DFT results

## trigonal IInO6Ra in No. 149
r²SCAN results
lattice parameter a: 5.459 Å
unit cell dimension c: 5.866 Å
ρ_calc: 6.183 g/cc
mean nearest-neighbour (NN) spacing: 2.022 Å

## rhombohedral CdGe8Mg3 in No. 166
r²SCAN results
lattice parameter a: 7.854 Å
unit cell dimension c: 14.33 Å
ρ_calc: 4.989 g/cc
mean nearest-neighbour (NN) spacing: 2.642 Å

## monoclinic Al6As4InSb3 in No. 12, at 2 GPa
r²SCAN results
lattice parameter a: 12.82 Å
cell length b: 3.795 Å
unit cell dimension c: 11.87 Å
ρ_calc: 5.424 g/cc
mean nearest-neighbour (NN) spacing: 2.639 Å
minimum first-shell coordination distance d_min of Al: 2.538 Å

## rhombohedral GeSSeSn in No. 160, +3% equibiaxial strain in (0001)
r²SCAN results
lattice parameter a: 4.100 Å
unit cell dimension c: 20.52 Å
ρ_calc: 5.042 g/cc
mean nearest-neighbour (NN) spacing: 2.719 Å
minimum first-shell coordination distance d_min of Ge: 2.702 Å
maximum first-shell bond length around germanium: 3.053 Å

## monoclinic S6Sn2Ti in No. 12
r2SCAN+D3(BJ) results
lattice parameter a: 13.25 Å
cell length b: 3.577 Å
unit cell dimension c: 8.649 Å
ρ_calc: 4.014 g/cc
mean nearest-neighbour (NN) spacing: 2.497 Å
interaxial angle β in the conventional cell: 105.4 deg

## monoclinic AsTe2 in No. 12
r²SCAN results
lattice parameter a: 15.11 Å
cell length b: 4.019 Å
unit cell dimension c: 6.267 Å
ρ_calc: 6.143 g/cc
mean nearest-neighbour (NN) spacing: 2.693 Å
interaxial angle β in the conventional cell: 110.3 deg

## orthorhombic AlHg2KS4 in No. 23
r²SCAN results
lattice parameter a: 6.452 Å
cell length b: 7.592 Å
unit cell dimension c: 8.538 Å
ρ_calc: 4.729 g/cc
mean nearest-neighbour (NN) spacing: 2.435 Å
mean Hg–neighbor distance (2 nearest neighbors): 2.374 Å

## rhombohedral Ti2W3 in No. 166
r²SCAN results
lattice parameter a: 4.487 Å
unit cell dimension c: 13.72 Å
ρ_calc: 13.48 g/cc
mean nearest-neighbour (NN) spacing: 2.702 Å

## monoclinic FH2K2Na in No. 8, +2.4% equibiaxial strain in (001)
r²SCAN results
lattice parameter a: 19.84 Å
cell length b: 3.814 Å
unit cell dimension c: 6.456 Å
ρ_calc: 1.769 g/cc
mean nearest-neighbour (NN) spacing: 2.550 Å
minimum first-shell coordination distance d_min of K: 2.579 Å

## CoV in Pm-3m
r²SCAN results
lattice parameter a: 2.889 Å
ρ_calc: 7.570 g/cc
mean nearest-neighbour (NN) spacing: 2.502 Å
mean V–neighbor distance (8 nearest neighbors): 2.502 Å

## monoclinic CuGa3In2O6 in No. 12, -1.5% equibiaxial strain in (001)
r²SCAN results
lattice parameter a: 5.073 Å
cell length b: 8.761 Å
unit cell dimension c: 6.606 Å
ρ_calc: 6.997 g/cc
mean nearest-neighbour (NN) spacing: 2.008 Å
minimum first-shell coordination distance d_min of O: 1.935 Å

## tetragonal Cu2Ni in No. 139
r²SCAN results
lattice parameter a: 2.498 Å
unit cell dimension c: 10.61 Å
ρ_calc: 9.318 g/cc
mean nearest-neighbour (NN) spacing: 2.484 Å
minimum first-shell coordination distance d_min of Cu: 2.484 Å
maximum first-shell bond length around copper: 2.532 Å

## Cu2GaAlO4 in P-3m1, at 12 GPa
r²SCAN results
lattice parameter a: 2.833 Å
unit cell dimension c: 11.30 Å
ρ_calc: 6.086 g/cc
mean nearest-neighbour (NN) spacing: 1.852 Å
minimum first-shell coordination distance d_min of O: 1.830 Å
maximum first-shell bond length around oxygen: 1.939 Å

## cubic Ba2O6SnZr in No. 225, at 4 GPa
r²SCAN results
lattice parameter a: 8.273 Å
ρ_calc: 6.812 g/cc
mean nearest-neighbour (NN) spacing: 2.233 Å
minimum first-shell coordination distance d_min of O: 2.057 Å
maximum first-shell bond length around oxygen: 2.080 Å
relative change in volume ΔV/V_0: -2.304 %

## tetragonal Ag2Ga2La in No. 139
r²SCAN results
lattice parameter a: 4.489 Å
unit cell dimension c: 10.45 Å
ρ_calc: 7.790 g/cc
mean nearest-neighbour (NN) spacing: 2.714 Å

## rhombohedral InO2Sn in No. 166
r²SCAN results
lattice parameter a: 3.278 Å
unit cell dimension c: 20.35 Å
ρ_calc: 6.986 g/cc
mean nearest-neighbour (NN) spacing: 2.214 Å

## orthorhombic Al5Ga2P7 in No. 44
HSE results
lattice parameter a: 3.872 Å
cell length b: 27.09 Å
unit cell dimension c: 5.472 Å
ρ_calc: 2.842 g/cc
mean nearest-neighbour (NN) spacing: 2.369 Å
mean Al–neighbor distance (4 nearest neighbors): 2.370 Å

## antiperovskite AsMg3N, at 10 GPa
HSE results
lattice parameter a: 4.077 Å
ρ_calc: 3.965 g/cc
mean nearest-neighbour (NN) spacing: 2.208 Å
minimum first-shell coordination distance d_min of As: 2.883 Å
maximum first-shell bond length around arsenic: 2.883 Å
relative change in volume ΔV/V_0: -8.381 %

## monoclinic LaLuO6Y2 in No. 6, under uniaxial strain of -1% in the [100] direction
r²SCAN results
lattice parameter a: 5.810 Å
cell length b: 3.676 Å
unit cell dimension c: 6.547 Å
ρ_calc: 6.979 g/cc
mean nearest-neighbour (NN) spacing: 2.259 Å
minimum first-shell coordination distance d_min of Y: 2.174 Å

## La4Mg3Ga in R-3m, at 1 GPa
r²SCAN results
lattice parameter a: 5.488 Å
unit cell dimension c: 26.97 Å
ρ_calc: 4.945 g/cc
mean nearest-neighbour (NN) spacing: 3.286 Å
minimum first-shell coordination distance d_min of Ga: 3.228 Å
maximum first-shell bond length around gallium: 3.321 Å

## tetragonal Al3BaZn in No. 107
r²SCAN results
lattice parameter a: 4.434 Å
unit cell dimension c: 11.55 Å
ρ_calc: 4.149 g/cc
mean nearest-neighbour (NN) spacing: 2.823 Å

## cubic Ag3AsO4 in No. 218
r²SCAN results
lattice parameter a: 6.139 Å
ρ_calc: 6.638 g/cc
mean nearest-neighbour (NN) spacing: 1.953 Å
mean As–neighbor distance (4 nearest neighbors): 1.702 Å
measured: a = 6.12 Å (cubic (H2_1)), density 6.657 g/cm³ (298 K)

## tetragonal Ag2Te4TiZn in No. 82
r²SCAN results
lattice parameter a: 6.344 Å
unit cell dimension c: 12.25 Å
ρ_calc: 5.655 g/cc
mean nearest-neighbour (NN) spacing: 2.673 Å

## tetragonal BCuS2 in No. 122, under uniaxial strain of -1% in the [110] direction
r²SCAN results
lattice parameter a: 4.962 Å
unit cell dimension c: 9.091 Å
ρ_calc: 4.110 g/cc
mean nearest-neighbour (NN) spacing: 2.021 Å
minimum first-shell coordination distance d_min of S: 1.944 Å
maximum first-shell bond length around sulfur: 1.950 Å
measured: unstrained BCuS2 (I-42d): a = 5.044, c = 8.947 Å (powder X-ray diffraction)

## monoclinic Mg2N4TaTi in No. 10
r²SCAN results
lattice parameter a: 5.253 Å
cell length b: 3.037 Å
unit cell dimension c: 5.358 Å
ρ_calc: 6.852 g/cc
mean nearest-neighbour (NN) spacing: 2.138 Å
interaxial angle β in the conventional cell: 109.0 deg

## tetragonal Ag2Zn in No. 139
r²SCAN results
lattice parameter a: 2.883 Å
unit cell dimension c: 11.64 Å
ρ_calc: 9.646 g/cc
mean nearest-neighbour (NN) spacing: 2.756 Å
minimum first-shell coordination distance d_min of Zn: 2.756 Å
maximum first-shell bond length around zinc: 2.883 Å

## Cu2InGaTe4 in I-4
HSE results
lattice parameter a: 6.155 Å
unit cell dimension c: 12.29 Å
ρ_calc: 5.862 g/cc
mean nearest-neighbour (NN) spacing: 2.632 Å
mean Cu–neighbor distance (4 nearest neighbors): 2.607 Å

## Hf2TaSe4Te2 in P3m1, -1% uniaxial strain along [1-100]
r2SCAN+D3(BJ) results
lattice parameter a: 3.707 Å
unit cell dimension c: 19.32 Å
ρ_calc: 7.965 g/cc
mean nearest-neighbour (NN) spacing: 2.680 Å
minimum first-shell coordination distance d_min of Hf: 2.631 Å
maximum first-shell bond length around hafnium: 2.863 Å

## cubic C3GeSi4 in No. 215
r²SCAN results
lattice parameter a: 4.660 Å
ρ_calc: 3.627 g/cc
mean nearest-neighbour (NN) spacing: 1.994 Å
minimum first-shell coordination distance d_min of C: 1.966 Å
maximum first-shell bond length around carbon: 1.966 Å

## orthorhombic CsFr3H4Pt2 in No. 38, +3% equibiaxial strain in (100)
HSE results
lattice parameter a: 6.342 Å
cell length b: 6.613 Å
unit cell dimension c: 14.09 Å
ρ_calc: 6.722 g/cc
mean nearest-neighbour (NN) spacing: 2.273 Å
minimum first-shell coordination distance d_min of Fr: 3.176 Å

## ilmenite NiTiO3 in R-3, -1.5% uniaxial strain along [0001]
HSE results
remark: not the ground state
lattice parameter a: 5.040 Å
unit cell dimension c: 13.58 Å
ρ_calc: 5.155 g/cc
mean nearest-neighbour (NN) spacing: 1.896 Å
minimum first-shell coordination distance d_min of Ti: 1.859 Å
maximum first-shell bond length around titanium: 2.082 Å
measured: unstrained NiTiO3 (R-3): density 5.08 g/cm³; unstrained NiTiO3 (ilmenite, R-3): a = 5.031, c = 13.788 Å (298 K)

## MgHgS2 in R-3m, -0.5% biaxial strain in the (0001) plane
r²SCAN results
lattice parameter a: 3.923 Å
unit cell dimension c: 21.54 Å
ρ_calc: 5.015 g/cc
mean nearest-neighbour (NN) spacing: 2.385 Å
minimum first-shell coordination distance d_min of Mg: 2.600 Å
maximum first-shell bond length around magnesium: 2.600 Å